trigonal In3P2As (P-3m1, trigonal), uniaxially strained by -1% along [0001] | r²SCAN | volume: 21.4 Å³ per atom
trigonal Zn3Cd3S2Te4 (P3m1, trigonal) | PBEsol | volume: 27.8 Å³ per atom
tetragonal Ni2AgMo (I4/mmm, tetragonal) | LAK | volume: 14.0 Å³ per atom
rhombohedral Lu4Ba3O9 (R3, rhombohedral), biaxial ε∥ = -2.4%, (10-10) plane | r²SCAN | volume: 15.7 Å³ per atom [measured: unstrained Lu4Ba3O9 (R3): volume = 16.24 Å³/atom (diffraction)]
hexagonal Au2B (P6_3/mmc, hexagonal) | SevenNet-0 (machine-learned potential) (remark: doubtful: it relaxed to a cell whose proportions differ from the given one's by over 8%) | volume: 15.4 Å³ per atom
TaP (I41md), -1.6% biaxial strain in the (001) plane | LDA | volume: 15.0 Å³ per atom
monoclinic AlRhCl6 (C2, monoclinic) | LDA | volume: 20.5 Å³ per atom
chalcopyrite BeSiN2 (I-42d), -1.5% biaxial strain in the (100) plane | PET-OMat-S (machine-learned potential) | volume: 8.3 Å³ per atom [measured: unstrained BeSiN2 (Pna21): volume = 8.36 Å³/atom (diffraction)]
orthorhombic V2Nb3Ge (Cmmm, orthorhombic) | r²SCAN | volume: 15.9 Å³ per atom
tetragonal Sn2Mn2Ba (I4/mmm, tetragonal) | HISS | volume: 27.7 Å³ per atom
hexagonal RbBrF2 (P6_3/mmc, hexagonal) | PBEsol | volume: 26.9 Å³ per atom
SrThF6 (Fm-3m) | PBEsol | volume: 24.8 Å³ per atom
CdPbGeO4 (Pmc21), -0.8% biaxial strain in the (100) plane | MACE-MPA-0 (machine-learned potential) | volume: 14.5 Å³ per atom
MgTl2SiSe4 (I-42m) | HSE06 | volume: 27.3 Å³ per atom
delafossite CuLaO2, biaxial ε∥ = -2.4%, (0001) plane | PBEsol | volume: 17.2 Å³ per atom [measured: unstrained CuLaO2 (R-3m): volume = 18.10 Å³/atom (diffraction)]
chalcopyrite AlAgTe2, biaxial ε∥ = -0.8%, (110) plane | AM05 | volume: 29.9 Å³ per atom [measured: unstrained AlAgTe2 (I-42d): volume = 29.31 Å³/atom (diffraction)]